Computed values

When mixed-valence perovskite AuCsBr3 is calculated with PBE+D3, the formation enthalpy is -0.9 eV/atom.

When LHO pyrochlore is calculated with BEEF-vdW (remark: without LO-TO splitting), the highest-frequency Γ mode without LO–TO splitting is 734 cm⁻¹. In the lab, it shows a highest zone-centre phonon of 755 cm⁻¹ (pyrochlore, powder, highest Raman-active mode, F2g, Raman spectroscopy).

We ran LDA on rock-salt SrSe in Fm-3m and found that its elastic constant C33 is 120 GPa, its elastic constant C44 is 22.2 GPa and its elastic constant C66 is 22.2 GPa.

We ran HSE06+D3 on monoclinic antimony telluride iodide in C2/m, monoclinic and found that its calculated band-gap energy is 1.1 eV. Experiment gives SbTeI (phase not stated) an optical gap of 1.25 eV (along c, E parallel to c).

When rhombohedral cobalt titanium trioxide in R-3, rhombohedral is calculated with HSEsol, the calculated band-gap energy is 3.5 eV. As measured, CoTiO3 (R-3) has a band gap of 2.28 eV.

When eskolaite (chromium sesquioxide) (on the r2SCAN+U structure) is calculated with LC-ωPBE, the calculated band-gap energy is 10.2 eV. Measurements on it find a band gap of 3.3 eV (mostly optical).

We ran r²SCAN, at 300 K with vibrations on phenacite (beryllium orthosilicate) and found that its average volume per atom is 9 Å³/atom. Experiment gives Be2SiO4 (R-3) a volume of 8.75 Å³/atom (298 K, diffraction).

When CuSiO3·H2O in R-3 is calculated with HSEsol, the calculated direct band gap is 4.25 eV. Measurements on CuSiO3·H2O (R-3) find a band gap of 3.8 eV (rhombohedral dioptase, hexahydrate, powder, 300 K, UV-VIS reflectance).